Simulation summary

Cu₂BaSe₂ (space group I4/mmm), neutral Se interstitial, 25-atom cell, from the pure elements / optB88-vdW / defect formation energy 1.3 eV
orthorhombic platinum silicide / GGA-PBE / unit-cell edge length a 5.660 angstrom / length of lattice vector b 3.624 angstrom / lattice parameter c 5.996 angstrom / density ρ 12.05 g/cm³ / mean nearest-neighbor separation 2.438 angstrom / smallest interatomic separation 2.438 angstrom [experiment: a = 5.577, b = 3.587, c = 5.916 Å (diffraction, on the paper's own axes), density = 12.4 g/cm³ (orthorhombic, 298 K)]
ZrS₂ (zirconium disulfide), sheet / GGA-PBE / CBM depth below vacuum 5.3 eV
NbTiSr₂O₆ (space group I4/m) / GGA-PBE / D(E) averaged from about 0.4 eV below to about 0.4 eV above EF 0.222 states/eV per atom
LaLuTe₆, neutral Te vacancy (next to 2 Lu and 4 Te) in a sheet, 32-atom cell / GGA-PBE (remark: doubtful) / work function 5.0 eV
Y2Sc3N5 (space group I4/mmm), (110) surface, 7.0 Å film / GGA-PBEsol / mean nearest-neighbor separation 2.219 angstrom / geometric slab thickness excluding atomic radii 4.799 angstrom / smallest interatomic separation 2.136 angstrom
ilmenite-type magnesium metagermanate (space group R3̄), (0001)-oriented surface, 4.6 Å film / GGA-PBE / surface energy σ 0.9 J/m^2
MgTe, (10-10) film, about 7 Å thick, with S for the outermost Te / HSE / calculated VBM–CBM gap 2.2 eV